Simulation summary

| formula | symmetry | system | method | remark | formation energy from the elements [eV/atom] | observed |
|---|---|---|---|---|---|---|
| TiMoS4 | P-6m2 | - | LDA | doubtful: it includes the strain energy of another functional's geometry | -1.2 | - |
| Ti3VSi8 | C222 | - | optB86b-vdW | - | -0.5 | - |
| Sn2HfTiO6 | Amm2 | - | GGA-PBEsol | - | -2.5 | - |
| L10 CoPd | - | ferromagnetic | r²SCAN | - | 0.0 | - |
| Pb2FeB2O6 | P21/c | - | PBE+U | - | -2.2 | - |
| PbSi5Ge5C | Cm | - | LDA | doubtful: it includes the strain energy of another functional's geometry | 0.2 | - |
| Cd6S3Se2Te | P3m1 | - | r²SCAN | doubtful: it includes the strain energy of another functional's geometry | -0.7 | - |
| NbGe3 | Pm-3n | - | GGA-PBE | - | 0.1 | - |
| Nb2SSe3 | P3m1 | - | rev-vdW-DF2 | doubtful: it includes the strain energy of another functional's geometry | -0.9 | - |
| Na3AuBr4 | I4/mmm | - | GGA-PBE | - | -1.2 | - |
| Na2SeO | P31m | - | MACE-MPA-0 (machine-learned potential) | - | -1.1 | - |
| Mn2CoNi5 | Pmmm | - | revPBE | doubtful: it includes the strain energy of another functional's geometry | 0.0 | - |
| CdSO3 | P21/m | - | LDA | doubtful: it includes the strain energy of another functional's geometry | -1.5 | - |
| LiGdF4 | Cmcm | - | PBE+U | - | -4.0 | - |
| AlB2-type zirconium diboride | P6/mmm | - | GGA-PBEsol | - | -1.1 | formation enthalpy = -76.7 kcal/mol (reference value adopted for thermochemical estimates) |
| Zr3S | P6322 | - | LDA | - | -0.9 | - |
| Ca4PSbO | Amm2 | Amm2 order with 67% unlike pairs | MACE-MPA-0 (machine-learned potential) | - | -1.7 | - |
| MgHg3S2Se2 | Cm | - | LDA | - | -0.6 | - |
| HfZrC2 | Imma | - | GGA-PBE | doubtful: it includes the strain energy of another functional's geometry | -1.0 | - |
| Ba2OBr2 | Cmmm | - | r²SCAN | doubtful: it includes the strain energy of another functional's geometry | -2.6 | - |
| TaTiN | P31m | - | LDA | doubtful: it includes the strain energy of another functional's geometry | -1.6 | - |
| Hf3SiO8 | I-42m | - | GGA-PBE | doubtful: it includes the strain energy of another functional's geometry | -3.3 | - |
| ordered In0.125Al0.875N | Cm | - | r²SCAN | doubtful: it includes the strain energy of another functional's geometry | -1.5 | - |
| TiCu | R-3m | - | GGA-PBEsol | - | 0.1 | TiCu (P4/nmm): formation enthalpy = -22.2 kJ/mol, or -0.115 eV/atom (powder, calorimetry) |
| La2AlTaO7 | Cmmm | - | GGA-PBE | - | -2.8 | - |
| rutile tin dioxide | P42/mnm | - | r²SCAN | - | -1.9 | formation enthalpy = -577.63 kJ/mol (tetragonal, 298 K) |
| Ta2WPtSi4 | Pm | - | GGA-PBE | - | -0.2 | - |
| LuPb2AsO6 | P4/mmm | - | r²SCAN | - | -1.7 | - |
| ordered Hf0.75Zr0.25S2 | P2/m | - | SevenNet-l3i5+D3(BJ) (machine-learned potential) | - | -1.7 | - |
| Pb3HgS4 | P3m1 | - | GGA-PBE | doubtful: it includes the strain energy of another functional's geometry | -0.3 | - |
| TiNbGe2Si2 | C2 | - | GGA-PBE | doubtful: it includes the strain energy of another functional's geometry | -0.4 | - |
| potassium hexafluoronickelate(IV) (K2NiF6) | Fm-3m | - | r²SCAN | doubtful: it includes the strain energy of another functional's geometry | -2.5 | formation enthalpy = -1963 kJ/mol, or -2.261 eV per atom (at 298 K, by solution calorimetry) |